{"formula": "tantalum(III) nitride (TaN)", "sg": "P6_3mc", "xc": "GGA-PBEsol", "density of states within about 0.2 eV of the Fermi energy [states/eV per atom]": 0.226}
{"formula": "Cu1 O2 Sr1", "sg": "Cmcm", "case": "at 20 GPa", "xc": "r²SCAN", "density of states within about 0.2 eV of the Fermi energy [states/eV per atom]": 0.159}
{"formula": "Pd3 Si5 Ta1", "sg": "Imm2", "xc": "mBEEF", "density of states within about 0.2 eV of the Fermi energy [states/eV per atom]": 0.399}
{"formula": "Cd2 Mn1", "sg": "P4/mmm", "case": "on the lattice of MnAl2", "xc": "PBEsol+SOC", "density of states within about 0.2 eV of the Fermi energy [states/eV per atom]": 0.848, "largest atomic spin magnetic moment [μ_B]": 2.260, "maximum magnitude of the site-projected orbital moment [μ_B]": 0.008}
{"formula": "Bi1 Lu2 O2", "sg": "I4/mmm", "case": "at 16 GPa", "xc": "LAK", "density of states within about 0.2 eV of the Fermi energy [states/eV per atom]": 0.100}
{"formula": "Cu1 Ni1 Sn1", "sg": "I4mm", "case": "at 8 GPa", "xc": "LDA", "density of states within about 0.2 eV of the Fermi energy [states/eV per atom]": 0.358, "mean carrier speed at the Fermi energy [10⁵ m/s]": 7.544}
{"formula": "Cd3 Pb1 S3 Se1", "sg": "P4/mmm", "xc": "r²SCAN", "density of states within about 0.2 eV of the Fermi energy [states/eV per atom]": 0.116}
{"formula": "Mn1 Pt3", "sg": "P4/mmm", "xc": "GGA-PBEsol", "remark": "not the ground state", "density of states within about 0.2 eV of the Fermi energy [states/eV per atom]": 1.133, "mean carrier speed at the Fermi energy [10⁵ m/s]": 3.915, "degree of spin polarisation around E_F [%]": 39.03, "largest atomic spin magnetic moment [μ_B]": 3.380, "μ_orb of the most magnetic element [μ_B]": 0.070, "experimental value": "Mn1 Pt3 (Cu3Au type, Pm-3m): ordered moment = 3.6 μB (for Mn, 77 K, neutron diffraction and magnetization)"}
{"formula": "Mo1 Si4 Ti3", "sg": "Pmmm", "case": "+1.5% biaxial strain in the (001) plane", "xc": "r²SCAN", "density of states within about 0.2 eV of the Fermi energy [states/eV per atom]": 0.544, "strain energy per atom [meV per atom]": 3.032, "average in-plane stress (tensile positive) [GPa]": 2.596}
{"formula": "C4 Ta3 V1", "sg": "Pm-3m", "case": "+1.6% uniaxial strain along [001]", "xc": "LDA", "density of states within about 0.2 eV of the Fermi energy [states/eV per atom]": 0.457}
{"formula": "Co2 Sn1 Ti1", "sg": "P4/mmm", "case": "+1% biaxial strain in the (001) plane", "xc": "r²SCAN", "density of states within about 0.2 eV of the Fermi energy [states/eV per atom]": 0.203, "mean carrier speed at the Fermi energy [10⁵ m/s]": 5.388, "degree of spin polarisation around E_F [%]": 76.01, "largest atomic spin magnetic moment [μ_B]": 1.308, "strain energy per atom [meV per atom]": 2.525, "average in-plane stress (tensile positive) [GPa]": 2.765, "experimental value": "unstrained Co2 Sn1 Ti1 (Fm-3m): ordered moment = 1.03 μB (for Co, Moment per Co)"}
{"formula": "MoNi4", "sg": "I4/m", "case": "+2% biaxial strain in the (110) plane", "xc": "GGA-PBEsol", "density of states within about 0.2 eV of the Fermi energy [states/eV per atom]": 1.061, "strain energy per atom [meV per atom]": 9.385, "average in-plane stress (tensile positive) [GPa]": 6.517}
{"formula": "Hg2 S2 Sn1 Te1", "sg": "I4/mmm", "case": "at 4.5 GPa", "xc": "EV93", "density of states within about 0.2 eV of the Fermi energy [states/eV per atom]": 0.277}
{"formula": "Al2 Co2 Ni1 Ru1", "sg": "P3m1", "case": "at 2.5 GPa", "xc": "r²SCAN", "density of states within about 0.2 eV of the Fermi energy [states/eV per atom]": 0.577, "degree of spin polarisation around E_F [%]": -39.72, "largest atomic spin magnetic moment [μ_B]": 1.214}
{"formula": "Co1 Ir4 Ru3", "sg": "Amm2", "case": "+1.5% uniaxial strain along [100]", "xc": "r²SCAN", "density of states within about 0.2 eV of the Fermi energy [states/eV per atom]": 1.056, "strain energy per atom [meV per atom]": 4.123, "uniaxial stress (+ tensile, − compressive) [GPa]": 6.181}
{"formula": "Sb4 Si3", "sg": "P-43m", "xc": "GGA-PBEsol", "density of states within about 0.2 eV of the Fermi energy [states/eV per atom]": 0.177, "Hill-averaged shear modulus G_H [GPa]": 23.76, "VRH Young's modulus [GPa]": 61.31, "C11 [GPa]": 75.03, "C12 [GPa]": 35.56, "C44 [GPa]": 26.89}
{"formula": "Al1 Pt1 Zr1", "sg": "P-62m", "case": "-2% uniaxial strain along [1-100]", "xc": "rev-vdW-DF2", "remark": "doubtful: the average over energy may be far from the value at the Fermi level itself, and can even change the other way", "density of states within about 0.2 eV of the Fermi energy [states/eV per atom]": 0.675}
{"formula": "ordered Hf0.5Zr1.5NiGeSi", "sg": "Cm", "xc": "WC", "density of states within about 0.2 eV of the Fermi energy [states/eV per atom]": 0.581}
{"formula": "hexagonal hafnium diboride", "xc": "GGA-PBEsol", "density of states within about 0.2 eV of the Fermi energy [states/eV per atom]": 0.103}
{"formula": "Cu1 Hf1 Sc2", "sg": "P4/mmm", "xc": "PBEsol+SOC", "density of states within about 0.2 eV of the Fermi energy [states/eV per atom]": 1.034}
{"formula": "A15 Mo3Si", "sg": "Pm-3n", "case": "-3% uniaxial strain along [001]", "xc": "GGA-PBEsol", "remark": "doubtful", "density of states within about 0.2 eV of the Fermi energy [states/eV per atom]": 0.491}
{"formula": "Al3 Ni1 Pt1", "sg": "P3m1", "xc": "HSE06", "density of states within about 0.2 eV of the Fermi energy [states/eV per atom]": 0.173, "Hill-averaged shear modulus G_H [GPa]": 85.34, "VRH Young's modulus [GPa]": 215.7, "C11 [GPa]": 250.6, "C12 [GPa]": 104.6, "C13 [GPa]": 84.16}
{"formula": "1T-niobium(IV) sulfide", "case": "-1% uniaxial strain along [11-20]", "xc": "vdW-DF", "density of states within about 0.2 eV of the Fermi energy [states/eV per atom]": 0.616, "mean carrier speed at the Fermi energy [10⁵ m/s]": 4.338}
{"formula": "Ga1 In1 Ru1", "sg": "Cmcm", "xc": "r²SCAN", "remark": "doubtful: the average over energy may be far from the value at the Fermi level itself, and can even change the other way", "density of states within about 0.2 eV of the Fermi energy [states/eV per atom]": 0.318}